First-principles data

Within rVV10, an Al atom occupying a Pt lattice site in TiPtS₄ (P3̄m1) (substitution level 1/6) is found to have an energy of substitution of -1.50 eV.
Mg3S2Se (Cc) was studied in SCAN+rVV10, where its V/N equals 23.4 Å^3/atom.
BaGe₇P₁₂ (R3̄) was studied in HSE06 hybrid DFT, where its unit-cell edge length a equals 12.69 Å and its c-axis lattice parameter equals 9.342 Å. When it is measured, a = 12.631 Å (powder X-ray diffraction).
Within rMS-RPBEl, a neutral P interstitial in In₃AlPSb₃ (Pmm2) (32-atom supercell, elemental reference states) (remark: doubtful: it includes the strain energy of another functional's geometry) is found to have a defect formation enthalpy ΔH_f of 1.85 eV.
Within r2SCAN+D3(BJ), a neutral Zr-on-I antisite in ZrIBr2 (Amm2) (32-atom cell) is found to have an average outward breathing displacement of the defect's nearest neighbours of -0.081 Å and a largest displacement magnitude among host-lattice atoms of 1.402 Å.
Within DFT-LDA, a film, in (101̄0) orientation, of Hf₂ZnC (thickness ≈ 8 Å, indices referred to the ordered cell, Pb substituted for the outermost Zn) (remark: doubtful) is found to have an average DOS within approximately ±0.2 eV of the Fermi level of 0.544 states/eV per atom.
Within r2SCAN+D3(BJ), a neutral Zr monovacancy in ZrSHCl (R3m) (supercell of 28 atoms) (remark: doubtful) is found to have a net spin magnetisation per cell of 0.222 Bohr magnetons and a largest single-site spin moment (m_max) of 0.030 Bohr magnetons.
Within GGA-PBEsol, YTaN₂O (Pmc2₁) is found to have a shear modulus (VRH average) of 109.3 GPa, an aggregate Young's modulus Y (VRH) of 280.7 GPa, a Poisson's ratio (Voigt–Reuss–Hill average) of 0.284, a speed of sound (longitudinal, polycrystalline) of 6.502 km s⁻¹ and a transverse acoustic velocity v_T in polycrystalline form of 3.569 km s⁻¹.
Rb₂Li₂SiO₄ (P1̄) was studied in HSE06 hybrid DFT, where its calculated band gap equals 5.78 eV.
Within AM05, the (001) face of W₆Mo (Fmmm) (15.6-Å-thick slab) is found to have an average DOS within approximately ±0.2 eV of the Fermi level of 0.652 states/eV per atom.
Zn substituting for Cu in Ag3CuCo2Sn2 (R-3m) (1 in 4) was studied in HSE06 hybrid DFT, where its average DOS within approximately ±0.4 eV of the Fermi level equals 0.232 states/eV per atom.
The (010) face of Nb₃AsP₂ (Fdd2) (7.1-Å-thick slab) was studied in GGA-PBEsol, where its specific surface energy equals 2.25 J m⁻².
Within r2SCAN meta-GGA, Tl substituting for In in MgIn2Bi (P4/mmm) (1 in 16) is found to have an average DOS within approximately ±0.4 eV of the Fermi level of 0.405 states/eV per atom.
MgZn₄CdHg₄Se₄Te₆ (P1) was studied in DFT-LDA, where its V/N equals 27.9 Å^3/atom.
A Ga atom occupying a Sn lattice site in Y₄CSn₂ (I4/mmm) (substitution level 1/10) was studied in SCAN+rVV10 (remark: doubtful: it includes the strain energy of another functional's geometry), where its energy of substitution equals 1.12 eV.
Cd substituting for In in In6Ga2PtO8 (Fm-3m) (1 in 12) was studied in r2SCAN meta-GGA, where its unit-cell edge length a equals 10.04 Å, its mean dopant-site bond length (CN = 5) equals 2.377 Å and its per-atom volume change ΔV/V_0 equals 0.318 %.
Within HSE06+D3(BJ), a two-dimensional structure of ZnSnO₃ (zinc metastannate) (R3m) (2 layers thick) (remark: doubtful) is found to have an ionization potential (IP) of 5.92 eV.
An In atom occupying a Ga lattice site in AgGaSTe (Cc) (substitution level 1/8) was studied in GGA-PBEsol, where its energy of substitution equals 0.21 eV.
Within r2SCAN+D3(BJ), an In atom occupying an Y lattice site in SrY₂O₄ (strontium yttrium oxide) (Fd3̄m) (substitution level 1/8) is found to have an energy of substitution of 5.26 eV.
A neutral Pb antisite on the S site in PbCd₃SSe₃ (Pmm2) (supercell of 32 atoms) was studied in DD-r2SCANH, where its calculated largest energy gap near the Fermi level equals 1.575 eV and its calculated highest occupied to lowest unoccupied eigenvalue gap equals 1.575 eV.
Within r2SCAN meta-GGA, S substituting for F in Rb2CaZnF6 (Fm-3m) (1 in 24) is found to have a net spin magnetisation per cell of 1 Bohr magnetons and a largest single-site spin moment (m_max) of 0.566 Bohr magnetons.
Y2P2TeSe (P-1) was studied in HSEsol, where its calculated band gap equals 0.00 eV.
Within GGA-PBEsol, a Fe atom occupying an Al lattice site in MoSi2-type Au₂Al (I4/mmm) (substitution level 1/9) is found to have an average DOS within approximately ±0.4 eV of the Fermi level of 0.303 states/eV per atom, a spin polarisation of the electronic states near the Fermi level of -17.35 %, a net spin magnetisation per cell of 3.396 Bohr magnetons and a largest single-site spin moment (m_max) of 3.091 Bohr magnetons.
PtS₂Cl₂ (C2/m) was studied in DFT-LDA, where its calculated band gap equals 0.62 eV.